Calculated properties

According to LDA, a neutral vacant Si site (site 5 of 5) in SnSi5 in P3m1, #156 (in the tin-rich limit, using a cell of 24 atoms) (remark: doubtful: it includes the strain energy of another functional's geometry) has an E_f of 3.20 eV. According to PET-MAD-S 1.6 (machine-learned potential), ordered Sc0.5In0.5N in P3m1, #156 has an average volume per atom of 15.0 Å³ per atom. At the PBEsol level, a neutral vacant Sc site (6-fold site) in Sc2Sr2CAs2 in P-6m2, #187 (28-atom cell, μi = μi(pure element)) shows an E_f of 4.12 eV. At the PET-OMat-S (machine-learned potential) level, Cd3Zn2S5 in Cm shows a heat of formation of -0.70 eV/atom. As measured, ZnO (P63mc) has an ionisation energy of 8 eV (approximate). According to PBEsol, the (11-20) surface of wurtzite ZnO in P63mc (9.9 Å film) has an E_vac − E_VBM of 6.16 eV. At the PBEsol level, Co substituting for Fe in sodium ferrite in C2/m, #12 (sublattice concentration 1/8) (remark: doubtful) shows a ΔE_sub of 0.46 eV. Measurements on the (110) surface of GaP (F-43m) find an electron affinity of 3.74 eV ((110) face, photoemission ionisation energy less the band gap). At the PBE+D3(BJ) level, the (110) face of gallium phosphide (film 17.3 angstroms in thickness) shows an electron affinity (EA) of 4.25 eV. According to PET-OMAD-S (machine-learned potential), Ga4In2P2SbAs3 in P1, #1 has an average volume per atom of 24.4 Å³ per atom. According to PBEsol, the (010) face of Al5Cu4Fe in C2/m, #12 (film 6.0 angstroms in thickness) has a mean nearest-neighbor separation of 2.455 angstrom, a height difference between the highest and lowest nuclei in the film of 4.207 angstrom and a shortest interatomic distance d_min of 2.422 angstrom. At the r²SCAN+rVV10 level, a 2D slab of WNbSe4 in Pmmn, #59 (thickness of 2 layers) shows a DOS within ~0.2 eV of EF of 0.499 states/eV per atom. According to PBE+D3(BJ), a sheet of InOCl in Pmmn (1 layer) has an effective mass of electrons of 0.39 m0. At the PBE level, the (11-20) face of AlAuO2 in R-3m, #166 (film 5.8 angstroms in thickness) shows a computed minimum direct energy gap of 0.822 eV. At the AM05 level, Si substituting for Al (next to 6 Al, 2 Ni and 3 Pt) in Al3NiPt in Cm, #8 (-0.5% biaxial strain in the (11-20) plane, 1/18 doping) (remark: doubtful: it includes the strain energy of another functional's geometry) shows a ΔE_sub of 0.26 eV. At the PBE level, a neutral Te-on-Sb antisite (site 1 of 4) in a sheet of ordered Sb2S1.5Se0.5Te (20-atom cell, μi = μi(pure element)) (remark: doubtful: it includes the strain energy of another functional's geometry) shows an E_f of 1.25 eV. According to LDA, Cd2Al3GaSe8 in C2 (remark: doubtful: it includes the strain energy of another functional's geometry) has an excess enthalpy over a mechanical mixture of I-4 CdGa2Se4 and I-4 CdAl2Se4 of 0.778 meV atom⁻¹. At the PW91 level, a neutral vacant Cd site in spinel cadmium gallate in Fd-3m, #227 (28-atom cell, μi = μi(pure element)) (remark: doubtful: it includes the strain energy of another functional's geometry) shows an E_f of 5.27 eV.